Computed values

ordered Mg₀.₅Zn₀.₅Te (space group P3m1), biaxial ε∥ = +3%, (112̄0) plane / RPBE / atomic volume 34.4 Å3/atom
Zn₂CdSe₃ (space group Cmc2₁) / MACE-MPA-0 (machine-learned potential) / atomic volume 25.7 Å3/atom
In2AlN3 (space group P3m1) / PBEsol / atomic volume 13.8 Å3/atom
SrNi2O4 (space group Pnma) / PBE+U / atomic volume 11.1 Å3/atom
NbMo₃S₈ (space group Pmm2), biaxial ε∥ = +2.4%, (010) plane / GFN1-xTB (tight binding) (remark: doubtful: it relaxed to a cell whose proportions differ from the given one's by over 8%) / atomic volume 18.0 Å3/atom
PdNiGe₂ (space group Pmn2₁), under uniaxial strain of +3% in the [010] direction / PBE / atomic volume 15.3 Å3/atom
Ca₂PH (space group P3m1) / PBE / atomic volume 24.7 Å3/atom
SnC (space group P6₃mc), initial structure: P63mc / r2SCAN+rVV10 / atomic volume 16.0 Å3/atom
SiC₃ (space group P4̄m2) / PBEsol / atomic volume 7.9 Å3/atom
Cd2Zn6S7Se (space group Cm), -0.75% biaxial strain in the (010) plane / PET-MAD-S 1.6 (machine-learned potential) / atomic volume 21.2 Å3/atom
Co₂NiCu₃ (space group P3̄m1) / PBE / atomic volume 11.4 Å3/atom
ordered GaSe₀.₇₅S₀.₂₅ (space group P3m1) / PBE+D3(BJ) / atomic volume 23.7 Å3/atom
C15 ScAl₂ (space group Fd3̄m) / PBE / atomic volume 18.1 Å3/atom
Fe₃SO₆ (space group R3), pressurized to 10 GPa / r2SCAN / atomic volume 10.5 Å3/atom
Zr6NiTe2 (space group P-62m), -1.6% biaxial strain in the (10-10) plane / SevenNet-l3i5 (machine-learned potential) / atomic volume 21.1 Å3/atom
Ba₂CuWO₆ (space group I4/mmm) / PBEsol / atomic volume 13.2 Å3/atom [expt.: Ba2CuWO6 (I4/m): volume = 13.37 Å³/atom (diffraction)]
ordered PdGe₀.₂₅Si₀.₇₅ (space group R3) / PBE / atomic volume 15.0 Å3/atom
osbornite (TiN) / TPSS / atomic volume 9.6 Å3/atom [expt.: volume = 9.49 Å³/atom (diffraction)]
TiNbSi4 (space group F222) / PW91 / atomic volume 14.6 Å3/atom
ordered MgS₀.₅Se₀.₅ (space group P4̄m2) / r2SCAN / atomic volume 24.3 Å3/atom
SbTaS₄ (space group Cm), pressurized to 4.5 GPa / PBE+D3(BJ) / atomic volume 19.4 Å3/atom
wurtzite Si₀.₅Ge₀.₅ (space group P6₃mc), pressurized to 2 GPa / LDA / atomic volume 20.5 Å3/atom
ordered Ge₀.₅Si₀.₅O₂ (space group Cmmm), pressurized to 6 GPa / PBE / atomic volume 8.7 Å3/atom
CoAg₃ (space group Cmmm) / PET-OMat-S (machine-learned potential) / atomic volume 16.3 Å3/atom
PbSnSSe (space group R3m) / PBE / atomic volume 27.3 Å3/atom
RuO2 (space group P42/mnm), -1% biaxial strain in the (001) plane / LDA / atomic volume 10.0 Å3/atom [expt.: unstrained RuO2 (P42/mnm): volume = 10.45 Å³/atom (diffraction)]
NbP (space group I4₁md) / PET-MAD-S 1.6 (machine-learned potential) / atomic volume 16.0 Å3/atom
Y2SiWO8 (space group I-4), +0.5% uniaxial strain along [001] / PET-OMat-S (machine-learned potential) / atomic volume 11.9 Å3/atom
Pb₇S₄Se₃ (space group R3̄m), under uniaxial strain of -1% in the [112̄0] direction / PBE / atomic volume 28.2 Å3/atom
ordered Hf₀.₅Zr₀.₂₅Ti₀.₂₅O₂ (space group P2), under uniaxial strain of +0.8% in the [001] direction / SevenNet-l3i5 (machine-learned potential) / atomic volume 13.7 Å3/atom
VWGe2Si2 (space group P4/mmm), +2% biaxial strain in the (001) plane / r2SCAN / atomic volume 14.3 Å3/atom
α-FeSO₄ (space group Cmcm), under uniaxial strain of +1.2% in the [100] direction / MACE-MPA-0 (machine-learned potential) / atomic volume 12.3 Å3/atom [expt.: unstrained FeSO4 (Pnma): volume = 11.81 Å³/atom (293 K, diffraction)]